{"compound": "tetragonal Ru2CoAl3 (101) surface", "space_group": "P4/mmm", "system": "t_film = 8.4 Å", "method": "HSE", "computed energy band gap [eV]": 0.00}
{"compound": "monoclinic Pt2Co5Al7", "space_group": "P2/m", "method": "PBEsol+DMFT", "computed energy band gap [eV]": 0.00}
{"compound": "BiCoO3", "space_group": "Pnma", "method": "r²SCAN", "computed energy band gap [eV]": 0.40, "experiment": "BiCoO3 (tetragonal perovskite, P4mm): band gap 1.7 eV (powder, soft X-ray emission and absorption)"}
{"compound": "trigonal NiAgBi2", "space_group": "P-3m1", "method": "r²SCAN+rVV10", "computed energy band gap [eV]": 0.00}
{"compound": "CoPt2Ni", "system": "slab cut parallel to the (100) plane, film thickness ca. 9 Å, Miller indices {110} referred to the underlying tetragonal lattice", "method": "HSE", "computed energy band gap [eV]": 0.00}
{"compound": "monoclinic TaSn2SSe5", "space_group": "Cm", "system": "ultrathin sheet, number of layers: 1", "method": "BEEF-vdW", "computed energy band gap [eV]": 0.00}
{"compound": "orthorhombic LaYSc2O6 (010) surface", "space_group": "Pmn21", "system": "t_film = 11.5 Å", "method": "r²SCAN", "computed energy band gap [eV]": 4.07}
{"compound": "tetragonal Cu2CrS4", "space_group": "P-42m", "system": "ultrathin sheet, number of layers: 1", "method": "r²SCAN+rVV10", "computed energy band gap [eV]": 0.46}
{"compound": "SiSbTe3", "space_group": "R-3", "system": "sheet, 2 layers", "method": "r²SCAN+D3(BJ)", "computed energy band gap [eV]": 1.06, "experiment": "bulk SiSbTe3 (R-3): band gap 0.6 eV (powder, optical absorption edge)"}
{"compound": "LaInPo2", "space_group": "Amm2", "method": "r²SCAN", "computed energy band gap [eV]": 0.29}
{"compound": "InSn", "space_group": "P-6m2", "system": "(11-20) surface, 4.9 Å film", "method": "rVV10", "computed energy band gap [eV]": 0.00, "experiment": "bulk InSn (phase not stated): band gap 0 eV (a metal, no gap)"}
{"compound": "hexagonal Y4ZnC2Bi (11-20) surface", "space_group": "P-6m2", "system": "t_film = 5.4 Å", "method": "HSE", "computed energy band gap [eV]": 0.00}
{"compound": "trigonal SrCaAu2Zn2 (11-20) surface", "space_group": "P-3m1", "system": "t_film = 9.0 Å", "method": "HSE", "computed energy band gap [eV]": 0.00}
{"compound": "BaPdS2", "space_group": "Cmcm", "system": "(110) surface, 11.3 Å film", "method": "HSE", "computed energy band gap [eV]": 1.70}
{"compound": "MnPt4Ni4", "space_group": "I4/mmm", "method": "HSE", "computed energy band gap [eV]": 0.00}
{"compound": "tetragonal TaMo (110) surface", "space_group": "P4mm", "system": "t_film = 4.5 Å", "method": "r²SCAN+SOC", "computed energy band gap [eV]": 0.00}
{"compound": "trigonal TiNi2Si6 (10-10) surface", "space_group": "P-3m1", "system": "t_film = 12.8 Å", "method": "HSEsol", "computed energy band gap [eV]": 0.00}
{"compound": "Li2BrI", "space_group": "I-42d", "system": "(110) surface, 4.3 Å film", "method": "LDA", "computed energy band gap [eV]": 4.69}
{"compound": "orthorhombic ZrTi3N2 (010) surface", "space_group": "Amm2", "system": "t_film = 3.5 Å", "method": "r²SCAN+SOC", "computed energy band gap [eV]": 0.00}
{"compound": "CaScInO4", "space_group": "Cmc21", "method": "GW (G0W0 from r²SCAN)", "computed energy band gap [eV]": 5.17}
{"compound": "orthorhombic HfZr2Co", "space_group": "Cmc21", "method": "GGA-PBEsol", "computed energy band gap [eV]": 0.00}
{"compound": "rhombohedral Sr2ScBiO6", "space_group": "R-3", "method": "GGA-PBEsol", "computed energy band gap [eV]": 2.15}
{"compound": "orthorhombic KNa3O2", "space_group": "Imma", "method": "optB88-vdW", "computed energy band gap [eV]": 0.91}
{"compound": "trigonal Pt2PdSn6 (10-10) surface", "space_group": "P-3m1", "system": "t_film = 15.7 Å", "method": "HSE", "computed energy band gap [eV]": 0.00}